First-principles data

Crystal	Space group	Case	Functional	Result	lab value
In4N5Y	I4/mmm, No. 139	-	PET-OMat-S (machine-learned potential)	shear modulus (VRH average) 94.18 GPa; modulus of elasticity (Hill average) 235.3 GPa; elastic stiffness coefficient c11 286.8 GPa; elastic stiffness coefficient c12 57.07 GPa; elastic stiffness coefficient c13 115.3 GPa; elastic stiffness coefficient c33 260.2 GPa	-
AsGa4P2Sb	P-42m, No. 111	-	PBEsol	shear modulus (VRH average) 43.05 GPa; modulus of elasticity (Hill average) 107.3 GPa; elastic stiffness coefficient c11 111.9 GPa; elastic stiffness coefficient c12 50.38 GPa; elastic stiffness coefficient c13 49.96 GPa	-
cubic perovskite SrNbO3	Pm-3m	-	CHGNet 0.3.0 (machine-learned potential)	shear modulus (VRH average) 54.17 GPa; modulus of elasticity (Hill average) 146.1 GPa; elastic stiffness coefficient c11 281.8 GPa; elastic stiffness coefficient c12 100.4 GPa; elastic stiffness coefficient c44 37.85 GPa; VRH Poisson's ratio 0.349	-
PdFe	P-6m2	-	EAM (force field)	shear modulus (VRH average) 46.58 GPa; modulus of elasticity (Hill average) 127.4 GPa; elastic stiffness coefficient c11 250.2 GPa; elastic stiffness coefficient c12 157.2 GPa; elastic stiffness coefficient c13 102.3 GPa; elastic stiffness coefficient c33 229.0 GPa	-
BrCu2Sb	P3m1, No. 156	-	PET-OMat-S (machine-learned potential)	shear modulus (VRH average) 14.51 GPa; modulus of elasticity (Hill average) 39.36 GPa; elastic stiffness coefficient c11 49.49 GPa; elastic stiffness coefficient c12 29.12 GPa; elastic stiffness coefficient c13 45.03 GPa; elastic stiffness coefficient c33 133.7 GPa	-
In4S2SeTe	P3m1, No. 156	-	PET-MAD-S 1.6+D3(BJ) (machine-learned potential)	shear modulus (VRH average) 15.17 GPa; modulus of elasticity (Hill average) 38.75 GPa; elastic stiffness coefficient c11 66.75 GPa; elastic stiffness coefficient c12 24.10 GPa; elastic stiffness coefficient c13 14.35 GPa; elastic stiffness coefficient c33 36.69 GPa	-
YSc2In2N5	Immm	-	PBE	shear modulus (VRH average) 108.8 GPa; modulus of elasticity (Hill average) 269.1 GPa; VRH Poisson's ratio 0.237; longitudinal sound velocity vl (polycrystalline) 7.129 km/s; S-wave velocity of the polycrystalline material 4.186 km/s	-
ZrPt2NiGe4	Pm	-	PET-OMat-S (machine-learned potential)	shear modulus (VRH average) 23.55 GPa; modulus of elasticity (Hill average) 66.30 GPa; VRH Poisson's ratio 0.408; longitudinal sound velocity vl (polycrystalline) 3.872 km/s; S-wave velocity of the polycrystalline material 1.528 km/s; Debye characteristic temperature from elastic data 200.1 K	-
sodium niobate	Amm2, No. 38	-	PBEsol	shear modulus (VRH average) 47.10 GPa; modulus of elasticity (Hill average) 128.3 GPa; VRH Poisson's ratio 0.362; longitudinal sound velocity vl (polycrystalline) 7.023 km/s; S-wave velocity of the polycrystalline material 3.269 km/s	-
Cd4SeTe6Zn3	Cm, No. 8	-	PET-MAD-S 1.6 (machine-learned potential)	shear modulus (VRH average) 17.25 GPa; modulus of elasticity (Hill average) 45.56 GPa	-
Cu5Na3O4	Cm, No. 8	-	MACE-MPA-0 (machine-learned potential)	shear modulus (VRH average) 12.31 GPa; modulus of elasticity (Hill average) 34.51 GPa; VRH Poisson's ratio 0.402; longitudinal sound velocity vl (polycrystalline) 4.159 km/s; S-wave velocity of the polycrystalline material 1.685 km/s; Debye characteristic temperature from elastic data 233.6 K	-
AlCu2O4Sc	C2/m, No. 12	-	MACE-MPA-0+D3(BJ) (machine-learned potential)	shear modulus (VRH average) 58.67 GPa; modulus of elasticity (Hill average) 156.3 GPa; VRH Poisson's ratio 0.332; longitudinal sound velocity vl (polycrystalline) 6.980 km/s; S-wave velocity of the polycrystalline material 3.499 km/s; Debye characteristic temperature from elastic data 519.3 K	-
Cd13Fe	C2/m, No. 12	-	PET-OMat-S (machine-learned potential)	shear modulus (VRH average) 11.23 GPa; modulus of elasticity (Hill average) 31.21 GPa; VRH Poisson's ratio 0.390; longitudinal sound velocity vl (polycrystalline) 2.745 km/s; S-wave velocity of the polycrystalline material 1.166 km/s; Debye characteristic temperature from elastic data 140.5 K	-
BTO	Pm-3m, No. 221	fixed SrTiO3 cell	BLYP	shear modulus (VRH average) 126.8 GPa; modulus of elasticity (Hill average) 316.4 GPa; elastic stiffness coefficient c11 365.0 GPa; elastic stiffness coefficient c12 131.0 GPa; elastic stiffness coefficient c44 133.8 GPa	unstrained BaTiO3 (P4mm): shear modulus 38 GPa (ceramic, 298 K, about 99% dense, ultrasonic); unstrained BaTiO3 (cubic, Pm-3m): Young's modulus 120 GPa (ceramic, above Tc), C11 214 GPa, C12 140 GPa, C44 119 GPa
sodium bismuth sulfide	R-3m, No. 166	at p = 4.5 GPa	PBE+D3	shear modulus (VRH average) 34.02 GPa; modulus of elasticity (Hill average) 86.39 GPa; elastic stiffness coefficient c11 118.0 GPa; elastic stiffness coefficient c12 38.11 GPa; elastic stiffness coefficient c13 44.80 GPa	-
CuFe	P-6m2, No. 187	-	SevenNet-0 (machine-learned potential)	shear modulus (VRH average) 44.73 GPa; modulus of elasticity (Hill average) 119.9 GPa; elastic stiffness coefficient c11 230.8 GPa; elastic stiffness coefficient c12 164.3 GPa; elastic stiffness coefficient c13 40.63 GPa; elastic stiffness coefficient c33 204.8 GPa	-
Mo3N4W	P2/m, No. 10	-	PET-MAD-S 1.6 (machine-learned potential)	shear modulus (VRH average) 167.6 GPa; modulus of elasticity (Hill average) 425.2 GPa	-
AgLiO6Ta2	Cmmm, No. 65	-	SevenNet-0 (machine-learned potential)	shear modulus (VRH average) 81.09 GPa; modulus of elasticity (Hill average) 206.9 GPa; VRH Poisson's ratio 0.276; longitudinal sound velocity vl (polycrystalline) 5.778 km/s; S-wave velocity of the polycrystalline material 3.216 km/s; Debye characteristic temperature from elastic data 464.1 K	-
BaF4Sr	P4/nmm, No. 129	-	PBEsol	shear modulus (VRH average) 29.31 GPa; modulus of elasticity (Hill average) 76.80 GPa; elastic stiffness coefficient c11 103.4 GPa; elastic stiffness coefficient c12 49.12 GPa; elastic stiffness coefficient c13 47.11 GPa; elastic stiffness coefficient c33 113.6 GPa	-
Br2CuNa	P4/mmm, No. 123	-	LDA	shear modulus (VRH average) 17.45 GPa; modulus of elasticity (Hill average) 46.56 GPa; elastic stiffness coefficient c11 67.94 GPa; elastic stiffness coefficient c12 45.14 GPa; elastic stiffness coefficient c13 26.35 GPa	-
AlAs3Ga2	I-4m2, No. 119	-	GFN1-xTB (tight binding)	shear modulus (VRH average) 29.02 GPa; modulus of elasticity (Hill average) 74.84 GPa; VRH Poisson's ratio 0.289; hardness (Vickers, empirical estimate) 4.383 GPa; longitudinal sound velocity vl (polycrystalline) 4.583 km/s; S-wave velocity of the polycrystalline material 2.495 km/s	-
Fe6GeSi	P4/mmm, No. 123	-	PET-OMat-S (machine-learned potential)	shear modulus (VRH average) 68.19 GPa; modulus of elasticity (Hill average) 179.6 GPa; elastic stiffness coefficient c11 211.3 GPa; elastic stiffness coefficient c12 135.0 GPa; elastic stiffness coefficient c13 142.6 GPa; elastic stiffness coefficient c33 211.0 GPa	-
ClCsGeI2	Pmmm, No. 47	-	PET-OMAD-S (machine-learned potential)	shear modulus (VRH average) 10.46 GPa; modulus of elasticity (Hill average) 26.86 GPa; VRH Poisson's ratio 0.284; longitudinal sound velocity vl (polycrystalline) 2.758 km/s; S-wave velocity of the polycrystalline material 1.514 km/s; Debye characteristic temperature from elastic data 152.2 K	-
lithium iodide	Fm-3m, No. 225	-	MACE-MPA-0 (machine-learned potential)	shear modulus (VRH average) 12.14 GPa; modulus of elasticity (Hill average) 30.14 GPa; elastic stiffness coefficient c11 30.68 GPa; elastic stiffness coefficient c12 13.78 GPa; elastic stiffness coefficient c44 15.48 GPa; VRH Poisson's ratio 0.241	shear modulus 10.89 GPa (rock salt, single crystal, 295 K, Hill average of single-crystal constants, ultrasonic pulse), Young's modulus 27.45 GPa (NaCl structure, polycrystal, 298 K, Voigt-Reuss-Hill average of single-crystal constants, from single-crystal elastic constants), C11 28.5 GPa (NaCl type, 298 K, adiabatic), C12 14.21 GPa (NaCl structure, single crystal, 298 K, adiabatic, ultrasonic), C44 14.15 GPa (295 K, adiabatic constant), Poisson's ratio 0.261 (rock salt, single crystal, 295 K, Hill average of single-crystal constants, ultrasonic pulse)
N7Ti4V3	C2/m, No. 12	-	GFN1-xTB (tight binding)	shear modulus (VRH average) 82.07 GPa; modulus of elasticity (Hill average) 218.6 GPa; VRH Poisson's ratio 0.332; longitudinal sound velocity vl (polycrystalline) 7.195 km/s; S-wave velocity of the polycrystalline material 3.611 km/s; Debye characteristic temperature from elastic data 594.7 K	-
In3BP4	P-43m	-	PBEsol	shear modulus (VRH average) 40.82 GPa; modulus of elasticity (Hill average) 105.0 GPa; elastic stiffness coefficient c11 118.7 GPa; elastic stiffness coefficient c12 63.80 GPa; elastic stiffness coefficient c44 53.27 GPa	-
HfMoN2	P-3m1, No. 164	-	PET-OMat-S (machine-learned potential)	shear modulus (VRH average) 155.1 GPa; modulus of elasticity (Hill average) 391.4 GPa; elastic stiffness coefficient c11 411.2 GPa; elastic stiffness coefficient c12 114.4 GPa; elastic stiffness coefficient c13 237.5 GPa; elastic stiffness coefficient c33 574.0 GPa	-
CrN2Nb	Fd-3m, No. 227	-	PET-OMat-S (machine-learned potential)	shear modulus (VRH average) 110.2 GPa; modulus of elasticity (Hill average) 294.4 GPa; largest normal-mode wavenumber at the simulation cell's Brillouin-zone center 618.5 cm^-1; energy relative to the ordered P4/mmm structure -31.31 meV/atom; VRH Poisson's ratio 0.336; longitudinal sound velocity vl (polycrystalline) 7.838 km/s	-
Ga3InSe4	P3m1, No. 156	-	PET-OMAD-S+D3(BJ) (machine-learned potential)	shear modulus (VRH average) 22.35 GPa; modulus of elasticity (Hill average) 56.26 GPa; elastic stiffness coefficient c11 88.44 GPa; elastic stiffness coefficient c12 30.37 GPa; elastic stiffness coefficient c13 15.82 GPa; elastic stiffness coefficient c33 59.64 GPa	-
CHf5N5Zr	Cm, No. 8	-	PET-OMat-S (machine-learned potential)	shear modulus (VRH average) 146.1 GPa; modulus of elasticity (Hill average) 366.0 GPa; VRH Poisson's ratio 0.253; longitudinal sound velocity vl (polycrystalline) 5.969 km/s; S-wave velocity of the polycrystalline material 3.433 km/s; Debye characteristic temperature from elastic data 497.2 K	-
CaHfMoO6	P312	-	MACE-MPA-0 (machine-learned potential)	shear modulus (VRH average) 43.65 GPa; modulus of elasticity (Hill average) 113.2 GPa; elastic stiffness coefficient c11 225.5 GPa; elastic stiffness coefficient c12 114.5 GPa; elastic stiffness coefficient c13 49.53 GPa; elastic stiffness coefficient c33 87.23 GPa	-
BaTe	Fm-3m	on the lattice of EuTe	MACE-MPA-0 (machine-learned potential)	shear modulus (VRH average) 26.31 GPa; modulus of elasticity (Hill average) 70.39 GPa; elastic stiffness coefficient c11 185.3 GPa; elastic stiffness coefficient c12 15.71 GPa; elastic stiffness coefficient c44 8.66 GPa; VRH Poisson's ratio 0.338	-